Simulation summary

DFT (PBEsol) predicts that tetragonal Hf4VCN4 (#107) has a density of states within about 0.2 eV of the Fermi level of 0.452 states/eV per atom, a spin polarisation near the Fermi level of 34.23 % and a largest spin moment on one atom of 1.283 μB.

r2SCAN+rVV10 predicts that 2H-TaS2 (+2.4% uniaxial strain along [1-100], other dimensions held) has a density of states within about 0.2 eV of the Fermi level of 0.788 states/eV per atom, an energy relative to the unstrained cell of 7.371 meV/atom and a uniaxial stress, positive in tension of 4.807 GPa.

HSE06 hybrid DFT predicts that monoclinic intermetallic NbNi5 (#12) has a density of states within about 0.2 eV of the Fermi level of 0.427 states/eV per atom.

r2SCAN+SOC gives LaPdCuLi (R3m) (+2.4% shear strain between [11-20] and [1-100]) a density of states within about 0.2 eV of the Fermi level of 0.454 states/eV per atom and a mean Fermi velocity of 4.629 10⁵ m/s.

DFT (PBEsol) predicts that Sc6Sn2C (P-3m1) (remark: doubtful: the average over energy may be far from the value at the Fermi level itself, and can even change the other way) has a density of states within about 0.2 eV of the Fermi level of 1.255 states/eV per atom.

DFT (PBEsol) gives monoclinic Hf3Zr2N4 (hafnium zirconium nitride) (#12) (at 7.5 GPa) a density of states within about 0.2 eV of the Fermi level of 0.360 states/eV per atom.

DFT (PBEsol) predicts that trigonal Hf2Zr3N4 (hafnium zirconium nitride) (#164) (at 12 GPa) (remark: doubtful) has a density of states within about 0.2 eV of the Fermi level of 0.451 states/eV per atom.

DFT (PBEsol) gives tetragonal intermetallic LiPtPd2 (#123) (on the lattice of MgPtPd2) a density of states within about 0.2 eV of the Fermi level of 0.866 states/eV per atom, a mean Fermi velocity of 3.531 10⁵ m/s, a shear modulus (Hill average) of 49.88 GPa, a Young's modulus (Hill average) of 130.6 GPa, an elastic constant C11 of 154.5 GPa and an elastic constant C12 of 80.08 GPa.

DFT-LDA gives tetragonal intermetallic Co3Ni5 (#123) (on the lattice of Co3Cu5) a density of states within about 0.2 eV of the Fermi level of 1.042 states/eV per atom, a spin polarisation near the Fermi level of -69.22 %, a largest spin moment on one atom of 1.705 μB and an orbital moment of the most magnetic element of 0.061 μB.

Experiment gives TiAu (Pmma) an ordered moment of 0.15 μB (orthorhombic Pmma, for Ti, neutron diffraction). MS2 predicts that B19 TiAu has a density of states within about 0.2 eV of the Fermi level of 0.794 states/eV per atom, a mean Fermi velocity of 3.477 10⁵ m/s, a spin polarisation near the Fermi level of 10.71 % and a largest spin moment on one atom of 0.902 μB.

DFT (PBEsol) gives orthorhombic ordered Ta0.5Nb0.5N (#44) (+0.8% biaxial strain in the (001) plane) a density of states within about 0.2 eV of the Fermi level of 0.070 states/eV per atom, an energy relative to the unstrained cell of 3.077 meV/atom and a mean in-plane stress, positive in tension of 6.044 GPa.

r2SCAN-L predicts that Nb2PtPd3 (Pmm2) (+1.5% biaxial strain in the (100) plane) has a density of states within about 0.2 eV of the Fermi level of 0.625 states/eV per atom.

HSEsol gives tetragonal Sr2RhZnN (strontium rhodium zinc nitride) (#123) a density of states within about 0.2 eV of the Fermi level of 0.252 states/eV per atom.

BEEF-vdW gives monoclinic intermetallic VNi2Ga (#11) a density of states within about 0.2 eV of the Fermi level of 0.774 states/eV per atom.

DFT (PBEsol) gives Nb5Te4 (I4/m) (+2% uniaxial strain along [001]) a density of states within about 0.2 eV of the Fermi level of 0.610 states/eV per atom and a uniaxial stress, positive in tension of 2.074 GPa.

r2SCAN+rVV10 predicts that PtSn4-type IrSn4 (+2% uniaxial strain along [001]) (remark: doubtful) has a density of states within about 0.2 eV of the Fermi level of 0.385 states/eV per atom.